Computed values

Crystal & Space group & Case & Functional & Result & observed \\
\hline
O$_{3}$W & P4/nmm, #129 & - & DFT (PBEsol) & volume 13.9 Å³/atom & volume = 13.83 Å³/atom (diffraction) \\
Ge3Si3P8 & Pm & - & DFT (LDA) & volume 20.7 Å³/atom & - \\
KCdMn2F7 & Imma & - & DFT (r2SCAN) & largest spin moment on one atom 4.610 μB & - \\
GeO$_{6}$Si$_{2}$ & C2, #5 & +2.4% biaxial strain in the (001) plane & DFT (PBEsol) & electron effective mass 0.53 m_e & - \\
NiCu2Hg & P4/mmm & - & DFT (LDA) & volume 12.7 Å³/atom & - \\
Co$_{4}$Eu$_{7}$Ge$_{12}$In & P4/m, #83 & - & PBE+U & volume 20.9 Å³/atom & - \\
Mo2SeTe3 & P3m1 & - & PBE+rVV10L & formation energy -0.35 eV/atom & - \\
Ga$_{2}$KSb$_{2}$Y & Pmm2, #25 & - & DFT (PBE) & volume 29.6 Å³/atom & - \\
Ce2BiO2 & I4/mmm & -1.5% biaxial strain in the (100) plane & PET-OMat-S (machine-learned potential) & energy relative to the unstrained cell 3.410 meV/atom; mean in-plane stress, positive in tension -1.772 GPa & - \\
LuGaSn & Imma & at 3 GPa & DFT (PBE) & lattice constant a 5.333 Å; lattice constant b 6.284 Å; lattice constant c 7.896 Å; density 9.121 g/cm³; mean distance to the nearest neighbour 2.888 Å; shortest distance from Sn to its first shell of neighbours 2.853 Å & - \\
ordered Na$_{0.5}$Li$_{0.5}$NbO$_{3}$ & R3, #146 & at 1.5 GPa & DFT (r2SCAN) & computed band gap 3.56 eV & - \\
Ba2ZrRuO6 & Fm-3m & - & RPBE & magnetic moment 0.20 μB/atom & - \\
AlCl3 & - & 2D sheet, +2% biaxial strain in its plane & DFT (r2SCAN) & ionization potential 8.38 eV & - \\
Cd$_{4}$MnSe$_{5}$ & R3m, #160 & at 4 GPa & MACE-MPA-0 (machine-learned potential) & volume 27.1 Å³/atom & - \\
InPb$_{2}$Se$_{5}$Y & Cmc2$_{1}$, #36 & - & HSE06@PBE & computed smallest direct gap 1.921 eV & - \\
F$_{5}$FeOV & P3$_{1}$, #144 & - & PBE+U & largest spin moment on one atom 4.420 μB & - \\